Computed values

- inverse perovskite Nd3SnN: r2SCAN+rVV10 incompressibility 88 GPa
- triclinic V3O2F6 (P-1, no. 2): r2SCAN+U incompressibility 88 GPa
- monoclinic Ti4IrS8 (titanium iridium sulfide) (C2/m, no. 12): r2SCAN incompressibility 85 GPa
- tetragonal Mo-Rh-Sn compound MoRh6Sn (P4/mmm, no. 123): r2SCAN incompressibility 251 GPa
- Ti2NiRh (P4/mmm): r2SCAN incompressibility 184 GPa
- La2ScIr4Si3 (P-4m2): r2SCAN incompressibility 160 GPa
- tulameenite (FePt2Cu): r2SCAN incompressibility 221 GPa
- tetragonal HfZr2Pd4Sb4 (hafnium zirconium palladium antimonide) (I-42m, no. 121): r2SCAN incompressibility 112 GPa
- cubic Cr3Zn2N (chromium zinc nitride) (P4_132, no. 213): r2SCAN incompressibility 131 GPa
- Y3MgAl2 (P-3m1): r2SCAN incompressibility 59 GPa
- orthorhombic La2Ni3Si (lanthanum nickel silicide) (Fmmm, no. 69): r2SCAN incompressibility 93 GPa
- triclinic C15H16AgN3O3S (P-1, no. 2): r2SCAN+rVV10 incompressibility 15 GPa
- Sc2InS4 (Fd-3m): r2SCAN incompressibility 58 GPa
- rhombohedral BiNiSc2O6 (bismuth nickel scandium oxide) (R3, no. 146): r2SCAN+U incompressibility 159 GPa
- petedunnite (CaZnSi2O6): r2SCAN incompressibility 118 GPa [experiment: bulk modulus 109.6 GPa (single crystal, high-pressure single-crystal X-ray diffraction)]
- tetragonal Hf-Pd-Cu compound HfPdCu (I4mm, no. 107): r2SCAN incompressibility 164 GPa